Computed values

Formula; Space group; Case; Method; Remark; Result; measured
NaH2N; P-421m, #113; under biaxial strain of -1.5% in the (001) plane; DFT-LDA; -; volume 8.6 Å³ per atom; unstrained NaH2N (Fddd): volume = 11.79 Å³/atom (diffraction)
ordered Si0.25Ge0.75S2; P1, #1; -; rVV10; doubtful; hole mass (harmonic mean over directions) 1.414 m_e; -
CsTlBr2; R-3m, #166; -; DFT-LDA; -; formation energy -1.49 eV per atom; -
WC-type niobium mononitride; -; under +3% shear between [11-20] and [1-100]; HSE06 hybrid DFT; -; "density of states within about 0.2 eV of the Fermi level 0.030 states/eV per atom; energy relative to the unstrained cell 6.571 meV/atom; shear stress 6.656 GPa"; -